Computed values

crystal & space group & case & method & volume per atom [Å³/atom] & observed \\
\hline
ScAlN2 & R-3m & - & PBE & 10 & - \\
GaAlO3 & R32 & -3.6% biaxial strain in the (10-10) plane & r2SCAN & 9 & - \\
Pb5SSe4 & I4/mmm & -1.5% biaxial strain in the (110) plane & MACE-MPA-0 (machine-learned potential) & 29 & - \\
HfWN & Cm & - & LDA & 13 & - \\
Ga3B3N5As & Cm & +0.8% uniaxial strain along [100] & PBE & 12 & - \\
CdZnTe2 & R3m & - & bond-order (force field) & 31 & - \\
Pt3PdGe4 & Pm & +2% uniaxial strain along [010] & PET-OMAD-S (machine-learned potential) & 16 & - \\
GaAl3P3As & R3m & -1.2% uniaxial strain along [0001] & MACE-MPA-0 (machine-learned potential) & 21 & - \\
Y2C3 & I-43d & +0.75% biaxial strain in the (001) plane & r2SCAN & 14 & - \\
Y3GaSb4 & P3m1 & at 8 GPa & PBE & 31 & - \\
AuScTe2 & P4/mmm & - & PBE & 23 & - \\
HfTiSi2 & Cmmm & - & PBE & 16 & - \\
MoV4P5 & R-3m & at 8 GPa & r2SCAN & 13 & - \\
Pt2ZrGeN4 & Cm & - & optB88-vdW & 14 & - \\
MnFePtCo & P4mm & +1.2% biaxial strain in the (100) plane & PET-OMat-S (machine-learned potential) & 13 & - \\
Al2PN & P-4m2 & - & r2SCAN & 15 & - \\
GaInPSb & R3m & +0.8% uniaxial strain along [0001] & LAK & 29 & - \\
Ti2ZrN3 & P2/m & - & PBEsol & 10 & - \\
GaInN2 & R3m & - & MS2 & 13 & - \\
SnSi2Ge3 & I-4m2 & - & PBE & 24 & - \\
CdSbSnI & Pmmn & at 0.5 GPa & LDA & 29 & - \\
Ga2Al3BAs6 & P3m1 & - & r2SCAN & 21 & - \\
rock-salt NaBr & Fm-3m & - & MACE-MPA-0 (machine-learned potential) & 28 & volume 26.65 Å³/atom (305 K, diffraction) \\
InAlAsSb & Pmm2 & - & PET-OMat-S (machine-learned potential) & 30 & - \\
Mg4SSeTe2 & Aem2 & - & PBEsol & 28 & - \\
Si5C4Ge & Cm & - & PET-OMAD-S (machine-learned potential) & 12 & - \\
Ca2HfSnO6 & Amm2 & - & BLYP & 15 & - \\
rock-salt BaSe & Fm-3m & at 0.5 GPa & PET-MAD-S 1.6+D3(BJ) (machine-learned potential) & 36 & BaSe (Fm-3m) at ambient pressure: volume 35.94 Å³/atom (diffraction) \\
Sr2CaTi3O9 & P4/mmm & at 6 GPa & PBEsol & 11 & - \\
TaRuO4 & Cmmm & - & PBEsol & 11 & - \\
In2GaAlSb4 & Cm & - & PBEsol & 32 & - \\
Zr9Mo4Co & P63/mmc & - & PBE & 20 & - \\